First-principles data

According to DFT-HSE06, a P substitutional on O (site 1 of 3) in La₄Ni₃O₈ (Fmmm, no. 69) (substitution level 1/16) (remark: doubtful: it includes the strain energy of another functional's geometry) has a substitutional energy of 2.2 eV.

At the HSE03 level, a Ba substitutional on Sr in Sr₂Zn₇Al (C222, no. 21) (substitution level 1/6) shows an electronic density of states near the Fermi level (within about 0.4 eV) of 0.443 states/eV per atom.

According to DFT-PBEsol, a vanadium substitutional on Ga in MnGa₄ (R-3m, no. 166) (substitution level 1/24) has a length of lattice vector a of 7.795 Å, a lattice parameter c of 4.776 Å, an average distance from the impurity site to the 2 nearest atoms of 2.432 Å and an atomic volume change ΔΩ/Ω0 of -0.310 %.

At the DFT-PBEsol level, a neutral Ge interstitial in La₈GeSe₄S₃ (R-3m, no. 166) (32-atom host supercell, chemical potentials taken from the elemental phases) shows an E_form of 2.4 eV.

At the DFT-r2SCAN level, a (100)-oriented Cs₂PdHgCl₆ surface (I4/mmm, no. 139) (7.4 Å thin film) shows a VBM depth below vacuum of 6.3 eV.

As measured, UBN (Cmcm) has a volume of 11.75 Å³/atom (diffraction). According to DFT-r2SCAN, UBN (Cmcm, no. 63) has an atomic volume of 11 Å^3/atom.

According to vdW-DF-C09, a (100)-oriented V₃Ru₅ surface (Pbam, no. 55) (13.0 Å thin film) (remark: doubtful: it includes the strain energy of another functional's geometry) has a γ_surf of 3.6 J/m^2.

According to DFT-PBEsol, Co2Pt3 (I4/mmm) has a single-crystal elastic constant C13 of 193.6 GPa, a single-crystal elastic constant C33 of 360.6 GPa, a single-crystal elastic constant C44 of 135.9 GPa, a maximum site-projected spin moment of 1.949 μ_B, a Poisson's ratio (Hill) of 0.297 and a vL (polycrystal) of 4.919 km/s.

At the PET-MAD-S 1.6+D3(BJ) (machine-learned potential) level, CsRb₂Ag₃As₂ (R-3m, no. 166) shows a Debye temperature from elastic constants of 155.3 K.

At the SevenNet-l3i5 (machine-learned potential) level, a neutral Kr interstitial defect in RbLiTeCl₆ (P312, no. 149) (27-atom host supercell, chemical potentials taken from the elemental phases) shows an E_form of 1.5 eV.

At the DFT-PBEsol level, MnCoAl₁₂ (Amm2, no. 38) shows an electronic density of states near the Fermi level (within about 0.4 eV) of 0.351 states/eV per atom.

At the DFT-HSE06 level, ordered BaS₀.₂₅Se₀.₇₅ (R-3m, no. 166) shows an atomic volume of 36 Å^3/atom.